{"compound": "AsGa3PSb(11-20)", "space_group": "P3m1", "system": "4.1 Å thick", "method": "DFT-PBE", "electron affinity [eV]": 3.47}
{"compound": "ordered Ga0.5Al0.5Ni", "space_group": "Fm-3m", "system": "Al_Ni⁰, 32-atom host supercell, chemical potentials taken from the elemental phases", "method": "TPSS", "remark": "doubtful: it includes the strain energy of another functional's geometry", "formation energy E_f [eV]": 1.34}
{"compound": "MgZn2O3 (magnesium zinc oxide)", "space_group": "P3m1", "system": "Cu_Zn (site 3 of 4), 25% Cu doping", "method": "r2SCANh", "theoretical largest energy gap near the Fermi level [eV]": 0.830, "theoretical energy separation between the highest filled and lowest empty states [eV]": 0.000, "measured": "MgZn2O3 (alloy, P63mc): band gap 3.99 eV (film, optical transmission)"}
{"compound": "ordered Sn0.5Ge0.5Se2", "space_group": "P2/m", "system": "two-dimensional structure, number of layers: 3", "method": "PBE+D3(BJ)", "remark": "doubtful", "average DOS within approximately ±0.2 eV of the Fermi level [states/eV per atom]": 0.111}
{"compound": "Bi3SbTe6", "space_group": "Pm", "method": "r2SCAN+D3(BJ)", "lattice parameter a [Å]": 7.565, "lattice constant b [Å]": 4.363, "lattice parameter c [Å]": 10.74, "D_calc [g/cc]": 7.293, "⟨d_NN⟩ [Å]": 3.059, "conventional unit-cell parameter β [degrees]": 103.5}
{"compound": "vacancy-ordered double perovskite Cl6Cs2Sn", "space_group": "Fm-3m", "system": "Sc_Sn, on 1 of 4 sublattice sites", "method": "DFT-r2SCAN", "net spin magnetization integrated over the cell [Bohr magnetons]": 1, "largest atomic spin magnetic moment [Bohr magnetons]": 0.108}
{"compound": "PtNiGeSi", "space_group": "Pmc21", "system": "(010) surface, 17.9 Å film", "method": "DFT-PBEsol", "vacuum work function [eV]": 4.84}
{"compound": "rock-salt CdO(110)", "system": "8.3 Å thick", "method": "BLYP", "vacuum work function [eV]": 4.79}
{"compound": "L12 CuNi3", "method": "PW91", "remark": "doubtful: it includes the strain energy of another functional's geometry", "ΔH_mix from the Fm-3m end members Cu and Ni [meV/atom]": 35.56}
{"compound": "Ta-Ru-Ni-Al compound TaRuNiAl", "space_group": "P4mm", "method": "PET-OMat-S (machine-learned potential)", "remark": "without LO-TO splitting", "highest Γ-point phonon frequency [1/cm]": 325}
{"compound": "Pb2HfTiO6 (lead hafnium titanium oxide)", "space_group": "P4/mmm", "method": "SevenNet-l3i5 (machine-learned potential)", "enthalpy of formation [eV atom⁻¹]": -2.41}
{"compound": "YGaAl2N4 (yttrium gallium aluminum nitride)", "space_group": "P3m1", "system": "O_i⁰, 32-atom host supercell, chemical potentials taken from the elemental phases", "method": "DFT (LDA)", "remark": "doubtful: it includes the strain energy of another functional's geometry", "formation energy E_f [eV]": -1.47}
{"compound": "BrCaPSr(110)", "space_group": "P4/mmm", "system": "9.2 Å thick", "method": "PBEsol+D3(BJ)", "ionization energy [eV]": 3.32}
{"compound": "In2SeS", "system": "Sb substituting for Se in a sheet, 1 in 8", "method": "DFT-HSE06", "remark": "doubtful", "electron affinity [eV]": 5.43}
{"compound": "Mn-Fe-Pd compound MnFePd6", "space_group": "Fm-3m", "system": "V_Pd⁰, simulation box of 32 atoms", "method": "rVV10", "average DOS within approximately ±0.4 eV of the Fermi level [states/eV per atom]": 0.865, "spin polarisation of the electronic states near the Fermi level [%]": -28.88, "net spin magnetization integrated over the cell [Bohr magnetons]": 36.01, "largest atomic spin magnetic moment [Bohr magnetons]": 3.951}
{"compound": "Co-Pd compound CoPd", "space_group": "R-3m", "system": "(11-20) surface plane, 4.0 Å thick", "method": "DFT-PBE", "⟨d_NN⟩ [Å]": 2.477, "vertical distance between the film's topmost and bottommost nuclei [Å]": 2.730, "shortest interatomic distance [Å]": 2.216}
{"compound": "FeMoSi2", "space_group": "P21", "method": "MACE-MPA-0 (machine-learned potential)", "cell volume per atom [A^3/atom]": 13.0}
{"compound": "C2SiTa", "space_group": "P63mc", "system": "Ta_Si⁰, simulation box of 32 atoms", "method": "DFT-PBEsol", "average DOS within approximately ±0.4 eV of the Fermi level [states/eV per atom]": 0.331}
{"compound": "Al-Cu compound Al2Cu", "space_group": "P-3m1", "system": "Au_Cu, +2% (0001) biaxial strain ({111} of the parent cubic lattice), 1 out of 9 replaced", "method": "DFT-PBEsol", "ΔE_sub [eV]": -0.56}
{"compound": "rock-salt NTi(110)", "space_group": "Fm-3m", "system": "10.5 Å thick", "method": "DFT-PBEsol", "average DOS within approximately ±0.2 eV of the Fermi level [states/eV per atom]": 0.459}
{"compound": "AgCuBr2 (silver copper bromide)", "space_group": "R3m", "method": "DFT-PBE", "bulk modulus K [GPa]": 33}
{"compound": "theta-Al2O3(001)", "system": "10.9 Å thick", "method": "DFT-HSE06", "theoretical band-gap energy [eV]": 4.48, "measured": "bulk Al2O3 (θ, C2/m): band gap 7.4 eV"}
{"compound": "L12 FePd3", "method": "DFT-PBEsol", "theoretical band-gap energy [eV]": 0.00, "measured": "band gap 0 eV (a metal, no gap)"}
{"compound": "ordered PbTe0.5S0.5(11-20)", "space_group": "R-3m", "system": "4.4 Å thick", "method": "revPBE", "remark": "doubtful: it includes the strain energy of another functional's geometry", "surface energy [J/m²]": 0.07}
{"compound": "L12 Fe3Ga", "space_group": "Pm-3m", "method": "DFT-PBE", "average DOS within approximately ±0.2 eV of the Fermi level [states/eV per atom]": 0.429, "mean magnitude of the group velocity on the Fermi surface [10⁵ m/s]": 2.905, "largest atomic spin magnetic moment [Bohr magnetons]": 2.431, "measured": "Fe3Ga (Fm-3m): ordered moment 1.7 μB (for Fe)"}
{"compound": "AgGaO2 (silver gallium oxide)", "space_group": "P3m1", "method": "MACE-MPA-0 (machine-learned potential)", "remark": "without LO-TO splitting", "highest Γ-point phonon frequency [1/cm]": 713, "measured": "AgGaO2 (3-layer polytype, R-3m): highest zone-centre phonon 674 cm⁻¹ (powder, Raman)"}
{"compound": "TiNbH4 (titanium niobium hydride)", "space_group": "R-3m", "system": "Nb_Ti⁰, simulation box of 24 atoms", "method": "revPBE", "average DOS within approximately ±0.4 eV of the Fermi level [states/eV per atom]": 0.361}
{"compound": "Cd2S3Se2TeZn4", "space_group": "Cm", "method": "DFT-r2SCAN", "D_calc [g/cc]": 5.033, "⟨d_NN⟩ [Å]": 2.432, "lattice parameter a [Å]": 13.54, "lattice constant b [Å]": 4.062, "lattice parameter c [Å]": 11.53, "conventional unit-cell parameter β [degrees]": 115.4}
{"compound": "NbGe2 (niobium germanide)", "space_group": "P6222", "method": "DFT-PBE", "enthalpy of formation [eV atom⁻¹]": -0.35, "measured": "formation enthalpy -20.8 kcal/mol (298 K)"}
{"compound": "PdNiSi2 (palladium nickel silicide)", "space_group": "P21/m", "method": "DFT-PBE", "lattice parameter a [Å]": 5.419, "lattice constant b [Å]": 3.412, "lattice parameter c [Å]": 5.923, "conventional unit-cell parameter β [degrees]": 90.44}
{"compound": "Rb2S3 (rubidium sulfide)", "space_group": "Cmc21", "system": "(100) surface plane, 11.3 Å thick", "method": "HSE06@PBE", "ionization energy [eV]": 5.11}
{"compound": "MgCdZn4O6 (magnesium cadmium zinc oxide)", "space_group": "R3", "method": "SevenNet-0 (machine-learned potential)", "Voigt–Reuss–Hill shear modulus [GPa]": 36.26, "isotropic Young's modulus in the Voigt–Reuss–Hill (VRH) scheme [GPa]": 98.95, "c11 [GPa]": 175.1, "c12 [GPa]": 104.4, "c13 [GPa]": 89.78, "c33 [GPa]": 178.0}